Simulation summary

KS2Yb [P6_3/mmc] by PBEsol (remark: 4f levels left out) → calculated direct gap Eg,dir 3.008 eV
ZrTiWTe6 [P-31c] by rev-vdW-DF2 → ΔHf -0.47 eV atom⁻¹
F5OV2 [C2], -3.6% (001) biaxial strain by r2SCAN → volume 11.7 Å³/atom
CaMnO8STe [P3m1] by PBEsol+DMFT → maximum PM-phase persistent d-shell moment 4.819 μB, maximum equal-time d-shell moment 4.838 μB
BaFeLaO6Ta [I-4], [100] axis strained uniaxially by -1.6% by r2SCAN → electron spin polarization in an energy window around EF -100 %
HfO2Se2Zr [Pmm2], external pressure of 2 GPa by HSE06@PBE → calculated band gap 1.81 eV
Fe3Sn [Pm-3n] by PBEsol → total magnetic moment per atom 1.79 Bohr magnetons per atom; vs experimental value: Fe3Sn (P63/mmc): saturation moment per atom = 1.7 μB (single crystal, 2 K, SQUID magnetometry)
SrLiSn [P-6m2] by MACE-MPA-0 (machine-learned potential) → volume 28.6 Å³/atom
VNi7 [P-6m2], on the lattice of HfNi7 by rVV10 → total magnetic moment per atom 0.03 Bohr magnetons per atom
Nb3ReS8 [P-6m2] by rev-vdW-DF2 → ΔHf -1.02 eV atom⁻¹
CaO6I2 [C2/c] by PBEsol → lowest zone-center optical phonon frequency (negative if imaginary) 41.32 cm-1, direction-averaged optical dielectric constant 4.221, long-wavelength index of refraction (isotropic average) 2.054; vs experimental value: CaO6I2 (lautarite, P21/c): refractive index = 1.84 (at 589 nm)
CdH6Sr2 [P-3m1], at the lattice parameters of Sr2MgH6 by PBEsol → hole effective mass (harmonic mean over directions) 0.350 m_e, G_Hill 39.57 GPa, Young's modulus E in the Hill approximation 96.92 GPa, elastic stiffness coefficient c11 105.9 GPa, elastic stiffness coefficient c12 32.47 GPa